Calculated properties

Compound; Symmetry; System; measured; Functional; Remark; Result
BaSr2Zr3O9; P-3m1; -; -; PBE; doubtful; hole effective mass m_h* harmonically averaged over directions 1.270 m₀
SnZrF6; P2/c; -; -; LDA; -; m_e* 1.34 m₀
cuprostibite (Cu2Sb); -; Zn_Cu defect (9-fold site), site fraction 1/16; -; PBEsol; -; density of states within about 0.4 eV of the Fermi energy 0.291 states/eV per atom
Bi2O2Te; I4/mmm; -; -; r2SCAN+D4; doubtful: the gap is so narrow that the bands may be crossed or inverted; calculated energy gap 0.13 eV
LiGaS2 (11-20); P3m1; 11.4 Å slab; -; PBEsol; -; surface energy γ 0.27 J m⁻²
TiSiGe (001); P2/c; 9.0 Å slab; -; PBE; doubtful: it includes the strain energy of another functional's geometry; surface energy γ 1.62 J m⁻²
ZrTiO4; Cmmm; -; ZrTiO4 (alloy, Pbcn): band gap 3.65 eV (diffuse reflectance at room temperature); r2SCAN; -; calculated energy gap 2.61 eV
chalcostibite CuSbS2 (100); -; 9.2 Å slab; -; PW91; -; surface energy γ 0.39 J m⁻²
VSSe; P63mc; two-dimensional structure, N = 3 layers; -; PBE+D3(BJ); -; density of states within about 0.2 eV of the Fermi energy 0.804 states/eV per atom
Mg2Zn3CdSSe5; P3m1; -; -; PBE+D3(BJ); -; m_e* 0.13 m₀
Pb3Sn2SeSTe3; C2; -; -; LDA; -; atomic volume 29.0 Å³/atom
GaAl2; -; (001) film, about 9 Å thick ({111} on the underlying cubic axes), with Sn for the outermost Al; -; r2SCAN; -; E_vac − E_F 4.14 eV
TlBiS2; R-3m; neutral V_Bi defect, +1.5% biaxial strain in the (0001) plane, 28-atom supercell; undoped TlBiS2 (R-3m): band gap 0.4 eV; PBE; -; "calculated largest gap near E_F 0.935 eV; calculated energy gap between occupied and unoccupied states 0.000 eV"
4H-SnS2; P63mc; sheet, 2 layers; bulk SnS2 (P-3m1): smallest direct gap 2.88 eV (optical measurement); LDA; -; calculated lowest direct band-gap energy E_dir 1.650 eV
GeSiO4; Cmmm; Sb_Ge defect, site fraction 1/4; -; LDA; -; "calculated largest gap near E_F 1.890 eV; calculated energy gap between occupied and unoccupied states 0.000 eV"
PtNiSi2; Pmn21; (100) surface, 7.0 Å film; -; LDA; doubtful: it includes the strain energy of another functional's geometry; surface energy γ 2.11 J m⁻²
HfZrS4; P2/m; sheet, 3 layers; -; PBEsol; -; electron affinity 5.44 eV
Ge3Si3N8; P-6; neutral Ge_i defect, supercell size: 28 atoms; -; HSE06; -; "calculated largest gap near E_F 3.227 eV; calculated energy gap between occupied and unoccupied states 0.997 eV"
zinc-blende CdS (110); F-43m; 18.6 Å slab; -; PBE; doubtful: it includes the strain energy of another functional's geometry; surface energy γ 0.36 J m⁻²
Bi3SbTe6; Cm; P substituting for Te (site 3 of 6), 1 in 18; -; PET-OMat-S (machine-learned potential); doubtful: it includes the strain energy of another functional's geometry; ΔE_sub 1.17 eV
cubic BaZrO3; Pm-3m; -; band gap 5.3 eV (cubic perovskite); vdW-DF2; -; "calculated largest gap near E_F 3.252 eV; calculated energy gap between occupied and unoccupied states 3.252 eV"
rock-salt YBi; Fm-3m; (001) surface, 6.3 Å film; -; PBE; -; "mean distance to the closest neighbouring atom 3.154 angstrom; slab thickness between the outermost nuclei 3.603 angstrom; minimum interatomic distance 3.154 angstrom"
ω-Ti (0001); -; 12.1 Å slab; Ti (phase not stated): mean surface energy 1.7 J/m² (high temperature, printed temperature unit doubtful); LDA; doubtful: it includes the strain energy of another functional's geometry; surface energy γ 2.16 J m⁻²
TiSiN2O; P21; -; -; SevenNet-l3i5 (machine-learned potential); -; "isotropic shear modulus μ (Hill approximation) 43.03 GPa; VRH-averaged elastic modulus E 114.4 GPa; ω_max(Γ) of the simulation cell 919.6 cm^-1; Poisson's ratio ν_H in the Hill approximation 0.329; longitudinal sound speed in the polycrystalline material 7.815 km s⁻¹; shear sound speed (polycrystalline) 3.945 km s⁻¹"
MgHg3Ge2Se8; C2; -; -; PBE; -; m_e* 0.08 m₀
GaAlPAs (11-20); P3m1; 7.9 Å slab; -; HSE06@PBE; -; calculated energy gap 2.33 eV
RuSn2 (101); I4/mcm; 8.5 Å slab; -; PBEsol; -; "mean distance to the closest neighbouring atom 2.686 angstrom; slab thickness between the outermost nuclei 6.989 angstrom; minimum interatomic distance 2.646 angstrom"
SnGe2S6; C2; -; -; MACE-MPA-0+D3(BJ) (machine-learned potential); -; E_f -0.37 eV/atom
Zn5SeTe4; R3m; -; -; PBEsol; without LO-TO splitting; highest Γ-point phonon frequency 221 cm^-1
C; -; Si_C defect in a sheet, site fraction 1/32; -; SCAN; doubtful; electron affinity 4.32 eV
MoSeTe; P-3m1; -; -; rev-vdW-DF2; -; hole effective mass m_h* harmonically averaged over directions 1.268 m₀
Nb2C (11-20); P-3m1; 12.5 Å slab; -; PBE; -; surface energy γ 2.98 J m⁻²